Experimentally, ZnSe0.5Te0.5 (alloy, F-43m) has a band gap of 2.3 eV.
Q: What does HSE06@PBE give for SeTeZn$_{2}$ (P$\bar{4}$m2)?
A: The theoretical minimum direct energy gap is 1.695 eV.

Task: estimate the GLLB-SC result for Cl$_{4}$Cs$_{2}$Hg (P2$_{1}$) (+1.6% biaxial strain in (010), no Poisson relaxation).
Answer: theoretical minimum direct energy gap 5.299 eV

Q: What does r2SCAN give for AsNa$_{3}$ (P6$_{3}$/mmc)?
A: The theoretical minimum direct energy gap is 0.682 eV.

Task: estimate the LDA result for GeO$_{8}$SiSn$_{2}$ (Cmm2).
Answer: theoretical minimum direct energy gap 1.158 eV

When unstrained GeO2 (rutile, P42/mnm) is measured, the band gap is 4.68 eV (10 K, optical absorption).
Task: estimate the PBEsol0 result for GeO2 (P6222) (on the lattice of TiO2).
Answer: theoretical minimum direct energy gap 3.776 eV

Task: estimate the AM05 result for KLaO$_{6}$Ti$_{2}$ (P4/mmm).
Answer: theoretical minimum direct energy gap 1.983 eV

Task: estimate the HSE06@PBE result for HfSSe (P2/m) (under uniaxial strain of -0.5% in the [001] direction).
Answer: theoretical minimum direct energy gap 1.470 eV

Q: What does HSE06@PBE give for GeO$_{8}$Si$_{2}$Sn (Imm2) (+2.4% (100) biaxial strain)?
A: The theoretical minimum direct energy gap is 3.971 eV.

Measurements on unstrained Hf2SSe3 (alloy, P-3m1) find a band gap of 1.35 eV (300 K, optical absorption edge).
Task: estimate the PBE+D3(BJ) result for Hf$_{2}$SSe$_{3}$ (P3m1) (-1.5% biaxial strain in (0001), no Poisson relaxation) (remark: doubtful: the gap is so narrow that the bands may be crossed or inverted).
Answer: theoretical minimum direct energy gap 1.153 eV

As measured, HfO3Sr (Pnma) has a band gap of 6.1 eV (film, spectroscopic ellipsometry).
Q: What does GW (G0W0@PBE) give for cubic perovskite HfO$_{3}$Sr?
A: The theoretical minimum direct energy gap is 5.768 eV.

Q: What does LDA give for a sheet of OSn (isotropic in-plane strain of +1%)?
A: The theoretical minimum direct energy gap is 2.832 eV.

Q: What does GLLB-SC give for HfS$_{8}$Sn$_{2}$Zr (C2/m)?
A: The theoretical minimum direct energy gap is 1.327 eV.